Simulation summary

Calculations on ZrSi4N5 (R-3m) with AM05 yield an electronic density of states near the Fermi level (within about 0.2 eV) of 0.235 states/eV per atom.
With PBEsol, we obtain for GaAl7 (P4/mmm) (remark: doubtful) an electronic density of states near the Fermi level (within about 0.2 eV) of 0.372 states/eV per atom.
Calculations on W3ReSe8 (Pmm2) with r2SCAN yield an electronic density of states near the Fermi level (within about 0.4 eV) of 0.203 states/eV per atom.
Calculations on alpha-Sr3P2O8 (R-3m) (uniaxial [11-20] strain of +2%) with WC yield a calculated energy gap of 5.6 eV.
Calculations on Al2Ga3Sb5 (R3m) with LDA yield a calculated minimum direct energy gap of 0.366 eV. As measured, Al0.4Ga0.6Sb (alloy, F-43m) has a band gap of 1.16 eV (300 K, cast ingot, p-type 8.6e17 to 2.8e18 cm-3, optical).
Calculations on zinc blende GaP (F-43m) ((001) biaxial strain, ε = +2.4%) with GW (G₀W₀@PBE) yield a calculated energy gap of 1.8 eV. Experimentally, unstrained GaP (F-43m) has a band gap of 2.2 eV (surface-barrier photoresponse).
With PET-MAD-S 1.6 (machine-learned potential), we obtain for NbLuO4 (P-4m2) (at a pressure of 10 GPa) a cell volume per atom of 11 Å^3/atom.
Calculations on In4PAs2Sb (Pm) (-1.5% biaxial strain in the (001) plane) with MACE-MPA-0 (machine-learned potential) yield an E_strain of 4.211 meV per atom and a mean in-plane normal stress in the tension-positive convention of -1.500 GPa.
With PBEsol, we obtain for GaYN2 (R-3m) an electron effective mass m* of 0.40 mₑ.
Calculations on Al2GaPAs2 (P3m1) ((0001) biaxial strain, ε = +1%) with GFN1-xTB (tight binding) yield a cell volume per atom of 22 Å^3/atom.
With PET-OMat-S+D3(BJ) (machine-learned potential), we obtain for chalcopyrite CdSiAs2 (I-42d) a lowest optical phonon frequency at Γ (imaginary shown as negative) of 40.52 1/cm.
Calculations on CSi9 (I-4) with GFN1-xTB (tight binding) yield a C13 of 79.33 GPa, a C33 of 156.0 GPa, a C44 of 69.95 GPa, a polycrystalline Poisson's ratio ν (Hill average) of 0.277, a HV (empirical estimate) of 8.238 GPa and a speed of sound (longitudinal, polycrystalline) of 8.808 km s⁻¹.
With PBEsol, we obtain for ZrFe2SrO6 (P4/mmm) (at a pressure of 4 GPa) a total magnetic moment per atom of 0.4 μ_B/atom.
Calculations on Ga (Cmce) (+2% uniaxial strain along [010], other dimensions held) with PBE yield a calculated energy gap of 0.0 eV. Experimentally, unstrained Ga (Cmce) has a band gap of 0 eV (a metal, no gap).
With PBE+D3(BJ), we obtain for CuAgO (Cmcm) ((100) biaxial strain, ε = -3%) a hole effective mass (harmonic mean over directions) of 0.962 mₑ.
Calculations on rock salt LiBr with PBE yield an electron effective mass m* of 0.34 mₑ.
Calculations on SnZrHfGeO8 (I-4) with MACE-MPA-0 (machine-learned potential) yield a C11 of 295.9 GPa, a C12 of 227.3 GPa, a C13 of 120.3 GPa, a C33 of 288.0 GPa and a C44 of 21.15 GPa.
With PBE+SOC, we obtain for cubic SnBaO3 (Pm-3m) (uniaxially strained by +1% along [111], zero transverse strain) a calculated energy gap of 0.7 eV. Experimentally, unstrained SnBaO3 (perovskite, Pm-3m) has a band gap of 3.1 eV.
Calculations on La2Si2O7 (Fd-3m) (-2.4% uniaxial strain along [001]) with PBEsol yield a cell volume per atom of 11 Å^3/atom. Experimentally, unstrained La2Si2O7 (P-1) has a volume of 13.17 Å³/atom (diffraction).
Calculations on Al2LuLaO6 (I-42m) ((001) biaxial strain, ε = +2%) with PBEsol yield an εzz (z normal to the (001) plane) of -1.356 %.
With SevenNet-0 (machine-learned potential), we obtain for K4AgAuSbP (Cm) a lowest optical phonon frequency at Γ (imaginary shown as negative) of 40.35 1/cm.
Calculations on Al2NP (P3m1) ((0001) biaxial strain, ε = -2%) with rSCAN yield a calculated energy gap of 0.0 eV.
With PBE, we obtain for Sn2Si3C4Ge (P3m1) (remark: doubtful: it includes the strain energy of another functional's geometry) a formation enthalpy of 0.2 eV/atom.
With PBE, we obtain for InCuAg2 (P3m1) (remark: doubtful: it includes the strain energy of another functional's geometry) a formation enthalpy of 0.1 eV/atom.
With PET-OMat-S (machine-learned potential), we obtain for hcp Ru (P6_3/mmc) ((0001) biaxial strain, ε = +0.5%) a cell volume per atom of 14 Å^3/atom. Experimentally, unstrained Ru (P63/mmc) has a volume of 13.55 Å³/atom (diffraction).
Calculations on hcp Ag ((10-10)-plane biaxial strain: +2.4%, cell clamped out of plane) with PBEsol yield a lowest optical phonon frequency at Γ (imaginary shown as negative) of 61.25 1/cm.
Calculations on As3Sb (Pm) with LDA yield a lowest optical phonon frequency at Γ (imaginary shown as negative) of 65.38 1/cm.
With LDA, we obtain for PdK2Cl4 (P4/mmm) ((001) biaxial strain, ε = +0.75%) a calculated minimum direct energy gap of 1.391 eV. Experimentally, unstrained PdK2Cl4 (P4/mmm) has an optical gap of 1.83 eV (single crystal, 8 K, optical absorption).
Calculations on Al2GaP3 (P3m1) with PBE (remark: without LO-TO splitting) yield an ω_max(Γ) of 433 1/cm.
With PBE+U, we obtain for Ho3GdIr14C6 (P6/mmm) a lattice parameter a of 5.396 Å and a lattice parameter c of 13.64 Å.
Calculations on NiTi (P4/nmm) ((001)-plane biaxial strain: +3%, cell clamped out of plane) with LDA yield a calculated energy gap of 0.0 eV. In the lab, unstrained NiTi (phase not stated) shows a band gap of 0 eV (metallic, no gap).
Calculations on AlGaIn4As6 (Cm) (at a pressure of 2 GPa) with r2SCAN yield a d_max from In to its first coordination shell of 2.609 Å and a change in cell volume of -2.930 %.